WP2 (Pa-3) was studied in r²SCAN+rVV10, where its density of states within about 0.4 eV of the Fermi energy equals 1.228 states/eV per atom.

Within MACE-MPA-0+D3(BJ) (machine-learned potential), InGaAl2Sb4 (P-42m) is found to have a ΔE_f of -0.08 eV/atom.

In experiments on Ti2AlN (P63/mmc), the band gap is 0 eV (MAX phase, a metal, no gap). Within DFT-r2SCAN, MAX-phase Ti2AlN is found to have a calculated band-gap energy of 0.00 eV.

W3ReS2Se6 (P3m1) was studied in GFN1-xTB (tight binding) (remark: doubtful: it relaxed to a cell whose proportions differ from the given one's by over 8%), where its density of states within about 0.4 eV of the Fermi energy equals 0.273 states/eV per atom.

Within DFT-PBE, Sr2ZrRuO6 (P4/mmm) is found to have a ΔE_f of -2.54 eV/atom.

B2NP (R3m) was studied in rSCAN (remark: doubtful: it includes the strain energy of another functional's geometry), where its ΔE_f equals -0.34 eV/atom.

In experiments on VC (Fm-3m), the volume is 9.14 Å³/atom (diffraction). VC (P-6m2) was studied in PET-MAD-S 1.6 (machine-learned potential), where its average volume per atom equals 9.0 Å3/atom.

Within r²SCAN+D3(BJ)-ATM, GeSi3O8 (Cmmm) is found to have an average volume per atom of 8.1 Å3/atom.

Within rVV10, ZrPtS4 (P2/m) is found to have an average volume per atom of 21.1 Å3/atom.

Within DFT-HSE06, SnSi11 (Pmm2) (remark: doubtful: the step to a band edge, which was taken from another method's bands, may not hold here) is found to have a calculated lowest direct band-gap energy E_dir of 0.894 eV.

Within HSE06@PBE, KAlMo2O8 (P-3m1) (-2.4% biaxial strain in the (0001) plane) is found to have a calculated lowest direct band-gap energy E_dir of 5.681 eV.

Cr3Si-type Mo3Si (under +4.5% shear between [110] and [001]) was studied in DFT-PBEsol (remark: doubtful), where its density of states within about 0.2 eV of the Fermi energy equals 0.492 states/eV per atom.